Task: estimate the PET-OMAD-S (machine-learned potential) result for Al [Fm-3m] (at 6 GPa).
Answer: v_L (polycrystal) 7.682 km/s, aggregate shear-wave velocity V_S 4.021 km/s and Θ_D (elastic) 541.2 K
When Al (Fm-3m) at ambient pressure is measured, the longitudinal speed of sound is 6320 m/s (acoustic wave velocities), the transverse speed of sound is 3040 m/s, or 3.04 km/s (298 K, rolled) and the Debye temperature is 420 K (approximate value).

Q: What does PET-OMAD-S (machine-learned potential) give for zinc-blende GaSb [F-43m] (at 1 GPa)?
A: The v_L (polycrystal) is 3.924 km/s, the aggregate shear-wave velocity V_S is 2.144 km/s and the Θ_D (elastic) is 234.6 K.
Measurements on GaSb (F-43m) at ambient pressure find a longitudinal speed of sound of 4.3 km/s and a transverse speed of sound of 2.52 km/s. Measurements on GaSb (ZnS type, F-43m) at ambient pressure find a Debye temperature of 270 K.

Q: What does PET-OMAD-S (machine-learned potential) give for Al3GaP4 [P-43m]?
A: The v_L (polycrystal) is 7.061 km/s, the aggregate shear-wave velocity V_S is 3.935 km/s and the Θ_D (elastic) is 477.5 K.

Task: estimate the DFT (PBEsol) result for zinc-blende AlP [F-43m] (-2% biaxial strain in the (001) plane).
Answer: v_L (polycrystal) 8.025 km/s, aggregate shear-wave velocity V_S 4.349 km/s and Θ_D (elastic) 532.1 K
Measurements on unstrained AlP (F-43m) find a Debye temperature of 687 K (300 K).

Q: What does PET-OMat-S (machine-learned potential) give for ordered Ta0.5Nb0.5 [Pm-3m]?
A: The v_L (polycrystal) is 4.021 km/s, the aggregate shear-wave velocity V_S is 1.209 km/s and the Θ_D (elastic) is 155.7 K.
Experimentally, Ta0.5Nb0.5 (alloy, Im-3m) has a Debye temperature of 260 K (calorimetric, low-temperature specific heat).

Q: What does DFT (PBEsol) give for ordered Al0.75Ga0.25Sb [P-43m]?
A: The v_L (polycrystal) is 4.517 km/s, the aggregate shear-wave velocity V_S is 2.542 km/s and the Θ_D (elastic) is 273.6 K.

Task: estimate the PET-OMAD-S (machine-learned potential) result for B2 BePd [Pm-3m].
Answer: v_L (polycrystal) 5.486 km/s, aggregate shear-wave velocity V_S 2.760 km/s and Θ_D (elastic) 414.9 K

Q: What does DFT (PBEsol) give for ordered Sc0.5Al0.5N [P3m1] (under biaxial strain of -4.5% in the (0001) plane)?
A: The v_L (polycrystal) is 8.780 km/s, the aggregate shear-wave velocity V_S is 3.999 km/s and the Θ_D (elastic) is 590.3 K.

Q: What does DFT (PBEsol) give for chalcopyrite-type LiN2P (+2% [100] uniaxial strain)?
A: The v_L (polycrystal) is 9.472 km/s, the aggregate shear-wave velocity V_S is 5.776 km/s and the Θ_D (elastic) is 900.2 K.

Q: What does DFT (PBEsol) give for Zn2STe [P-4m2] (+2.4% biaxial strain in the (001) plane)?
A: The v_L (polycrystal) is 4.284 km/s, the aggregate shear-wave velocity V_S is 2.314 km/s and the Θ_D (elastic) is 267.5 K.

Q: What does PET-OMAD-S (machine-learned potential) give for cubic Laves phase HfW2?
A: The v_L (polycrystal) is 4.373 km/s, the aggregate shear-wave velocity V_S is 2.193 km/s and the Θ_D (elastic) is 279.9 K.

Task: estimate the PET-OMAD-S (machine-learned potential) result for CCdTi3 [Pm-3m].
Answer: v_L (polycrystal) 6.697 km/s, aggregate shear-wave velocity V_S 3.930 km/s and Θ_D (elastic) 529.7 K

Q: What does DFT (PBEsol) give for B1 BaSe?
A: The v_L (polycrystal) is 3.731 km/s, the aggregate shear-wave velocity V_S is 2.117 km/s and the Θ_D (elastic) is 213.7 K.

Task: estimate the PET-OMAD-S (machine-learned potential) result for half-Heusler FeSbTa [F-43m].
Answer: v_L (polycrystal) 4.747 km/s, aggregate shear-wave velocity V_S 2.559 km/s and Θ_D (elastic) 330.6 K

Task: estimate the DFT (PBEsol) result for cubic InP [F-43m] (under biaxial strain of +1.5% in the (111) plane).
Answer: v_L (polycrystal) 4.703 km/s, aggregate shear-wave velocity V_S 2.622 km/s and Θ_D (elastic) 293.9 K
Experiment gives unstrained InP (zincblende, F-43m) a longitudinal speed of sound of 5.13 km/s (300 K), a transverse speed of sound of 3.103 km/s (300 K, one of two shear modes) and a Debye temperature of 321 K (300 K).

Task: estimate the PET-OMAD-S (machine-learned potential) result for CoSiV [F-43m].
Answer: v_L (polycrystal) 7.482 km/s, aggregate shear-wave velocity V_S 4.153 km/s and Θ_D (elastic) 587.7 K